Simulation summary

monoclinic MnSiO3 (space group P21/c, No. 14) | HSE06+D3 (remark: D3 may have made this false; in its own antiferromagnetic order) | net moment 0.00 μB per atom
MnAl2O4 spinel (space group Fd-3m) | RPBE | elastic constant C33 237 GPa | elastic constant C44 93.7 GPa | elastic constant C66 93.7 GPa [expt.: C44 124.9 GPa (single crystal, Brillouin scattering)]
antifluorite K2S | rVV10 | lattice constant a 7.377 Å [expt.: a = 7.406 Å (cubic)]
B1 NaI | revPBE+D3 | bulk modulus 19 GPa [expt.: bulk modulus 16.1 GPa (295 K, average of room-temperature measurements in Landolt-Börnstein)]
zinc-blende BP (space group F-43m), on the r2SCAN structure | DD-r²SCANH | calculated band gap 2.00 eV [expt.: band gap 2.1 eV]
beta-RuP4 | B3LYP | calculated band gap 2.34 eV [expt.: band gap 0.64 eV (h, triclinic, powder, 400 to 550 K, thermal gap, twice the resistivity activation energy, resistivity vs temperature)]
chalcopyrite AgInSe2 (space group I-42d, No. 122) | B3LYP | energy of formation -0.59 eV per atom [expt.: formation enthalpy -241.8 kJ/mol]
Mn3O4 (space group I41/amd) | r²SCAN+D4 (remark: the highest of several in any direction; with HSE06's ε∞) | LO phonon at Γ 710 cm⁻¹
cubic CdF2 | revPBE | elastic constant C33 150 GPa | elastic constant C44 11.8 GPa | elastic constant C66 11.8 GPa [expt.: C44 21.8 GPa (cubic)]
monoclinic SrMgF4 (space group P21, No. 4) | BEEF-vdW | energy of formation -3.88 eV per atom
monoclinic Ba2V4Te3O18 (space group C2/c, No. 15) | r²SCAN0 | volume 15.2 Å³ per atom [expt.: volume 15.09 Å³/atom (293 K, diffraction)]
orthorhombic I (space group Cmce, No. 64) | SCAN | lattice constant a 7.670 Å | lattice constant b 4.572 Å | lattice constant c 9.811 Å [expt.: a = 4.78, c = 9.77 Å (on the paper's own axes)]
Ba2Cu3O4Cl2 (space group I4/mmm) | rev-vdW-DF2 | volume 19.3 Å³ per atom [expt.: volume 19.10 Å³/atom (diffraction)]
hexagonal Nd3Ga3Ge2O10S3 (space group P-62c, No. 190) | vdW-DF-cx | volume 15.2 Å³ per atom
cubic CaZrO3 | DFT-PBEsol | energy of formation -3.19 eV per atom [expt.: CaZrO3 (Pnma): formation enthalpy -1776 kJ/mol (powder, 298.15 K, hydrofluoric acid solution calorimetry)]
LiCrGe2O6 (space group P21/c) | vdW-DF3-opt2 | spin moment of Cr 2.30 μB [expt.: ordered moment 2.33 μB (monoclinic pyroxene, low-temperature, powder, for Cr, neutron diffraction)]